Simulation summary

CoPdSn4 (space group No. 123), in the unit cell of CoNiSn4
functional: PBE
calculated E_gap: 0.00 eV

Fe2SiP (space group Pmc21), no spin
functional: r2SCAN
remark: doubtful: it includes the strain energy of another functional's geometry
energy relative to the ferromagnetically initialized state: 35.92 meV per Fe atom

BaTiO3 (space group No. 194)
functional: PBE
volume: 15.2 A^3/atom
experimental value: BaTiO3 (R3m): volume 12.85 Å³/atom (diffraction)

GaAl5P6 (space group Pmm2), on the lattice of GaAl5As6
functional: PBEsol
mean nearest-neighbour (NN) spacing: 2.458 Å
average nearest-neighbor distance at the 4-coordinate P site: 2.459 Å

AuAgCd2 (space group No. 225), in the unit cell of AuAgZn2
functional: optB88-vdW
elastic stiffness coefficient c44: 102.4 GPa
polycrystalline Poisson's ratio ν (Hill average): 0.425

Nb5C6 (space group P63/mcm)
functional: r2SCAN
E_f: -0.24 eV atom⁻¹

PbRuO3 (space group No. 221)
functional: r2SCAN
magnetization M: 0.42 μB/atom

wurtzite BP
functional: PBEsol
conduction-band effective mass: 0.34 m0
experimental value: BP (zincblende, F-43m): electron mass 0.67 m_e (300 K)

Hf2Mo2C3 (space group No. 160), +3% biaxial strain in (11-20), no Poisson relaxation
functional: PBE
mean nearest-neighbour (NN) spacing: 2.190 Å
shortest bond length from C to its first coordination sphere: 2.051 Å
longest C–X distance (X = first-shell neighbor): 2.413 Å

BiSnSbS4, two-dimensional (2D) nanosheet
functional: r2SCAN
conduction-band effective mass: 0.18 m0

ordered Ge0.25Si0.75 (space group No. 160)
functional: MACE-MPA-0 (machine-learned potential)
E_f: 0.01 eV atom⁻¹

In5P2As2Sb (space group No. 119)
functional: MACE-MPA-0 (machine-learned potential)
volume: 29.6 A^3/atom